Calculated properties

MACE-MPA-0 (machine-learned potential) predicts that AgGa$_3$Sc$_2$ (space group Pmm2) has a volume per atom of 18.4 Å^3/atom. PET-OMat-S (machine-learned potential) gives Ca2TiGeO6 (space group Fm-3m) a volume per atom of 11.3 Å^3/atom. PBEsol predicts that NaHS (space group P21/m) has a volume per atom of 16.6 Å^3/atom. r²SCAN-L predicts that Pb6CdS7 (space group I4/mmm) has a volume per atom of 26.1 Å^3/atom. PET-OMAD-S (machine-learned potential) predicts that Cu$_2$HfMgTe$_4$ (space group I-42m) (-2% biaxial strain in the (001) plane) has a volume per atom of 28.9 Å^3/atom. r²SCAN predicts that C$_2$Hf$_4$InZn (space group P-6m2) has a volume per atom of 17.0 Å^3/atom. SevenNet-0 (machine-learned potential) predicts that In3AlN3P (space group P3m1) has a volume per atom of 17.1 Å^3/atom. r²SCAN+SOC predicts that Se$_3$W (space group Pm-3m) (+1.6% biaxial strain in the (001) plane) has a volume per atom of 30.5 Å^3/atom. r²SCAN gives Ge$_2$STe (space group Cm) (remark: doubtful: it relaxed to a cell whose proportions differ from the given one's by over 8%) a volume per atom of 25.0 Å^3/atom. PET-OMat-S (machine-learned potential) gives rock-salt CaO (space group Fm-3m) (+1.6% uniaxial strain along [110]) a volume per atom of 14.3 Å^3/atom. As measured, unstrained CaO (Fm-3m) has a volume of 13.92 Å³/atom (298 K, diffraction). HSE06 gives Ba$_2$CaO$_6$Se (space group Fm-3m) a volume per atom of 13.7 Å^3/atom. SevenNet-l3i5 (machine-learned potential) gives Li$_2$O$_3$Pt (space group C2/m) (at 10 GPa) a volume per atom of 8.9 Å^3/atom. r²SCAN predicts that Mo$_2$PSi (space group Pmn2$_1$) has a volume per atom of 14.6 Å^3/atom. rMS-RPBEl gives AuPSr$_2$ (space group R-3m) a volume per atom of 33.3 Å^3/atom. WC gives Ga$_2$Ru (space group Fddd) (+2.25% biaxial strain in the (001) plane) a volume per atom of 14.5 Å^3/atom. r²SCAN+D3(BJ) gives Al$_2$SeTe (space group P-6m2) a volume per atom of 28.0 Å^3/atom. HSE06 gives La$_4$O (space group Pm-3m) a volume per atom of 28.5 Å^3/atom. PBEsol gives Au$_5$Si (space group P-62m) a volume per atom of 16.7 Å^3/atom. HISS gives FeGa (space group P6/mmm) (remark: doubtful) a volume per atom of 16.0 Å^3/atom. In experiments on FeGa (R-3m), the volume is 13.33 Å³/atom (diffraction). vdW-DF-cx predicts that CsIrO$_6$Rb$_2$ (space group Fm-3m) has a volume per atom of 20.1 Å^3/atom. r²SCAN+SOC gives SbSiTa (space group P4/nmm) a volume per atom of 18.2 Å^3/atom. PBEsol gives CGe$_2$Pb$_2$Si$_3$ (space group C2) a volume per atom of 21.7 Å^3/atom. LDA gives PbSbO2Cl (space group Cmcm) a volume per atom of 17.8 Å^3/atom. In the lab, it shows a volume of 18.69 Å³/atom (diffraction). r²SCAN+D3(BJ) predicts that S$_2$Se$_4$Sn$_2$Zr (space group P3m1) (+2.4% uniaxial strain along [0001]) has a volume per atom of 25.5 Å^3/atom. SevenNet-l3i5 (machine-learned potential) gives Ge$_2$SiSn (space group Pmm2) a volume per atom of 25.4 Å^3/atom. HSE12+SOC gives Ag$_2$CdPbS$_2$Se$_2$ (space group Fmm2) a volume per atom of 27.0 Å^3/atom. MS2 gives AlGa$_2$N$_3$ (space group I-4m2) (-2.25% biaxial strain in the (110) plane) a volume per atom of 11.1 Å^3/atom. MACE-MPA-0 (machine-learned potential) gives Cs$_3$S$_2$Se$_2$Ta (space group Fmm2) (-1% biaxial strain in the (001) plane) a volume per atom of 39.2 Å^3/atom. r²SCAN+rVV10 gives CoMn (space group Pm-3m) a volume per atom of 11.4 Å^3/atom. PBEsol+D3(BJ) predicts that CaGa3 (space group Pm-3m) has a volume per atom of 18.3 Å^3/atom. r²SCAN gives HgTe$_2$Zn (space group P3m1) a volume per atom of 32.0 Å^3/atom. PBEsol gives NbSbZr (space group I4/mmm) a volume per atom of 20.6 Å^3/atom.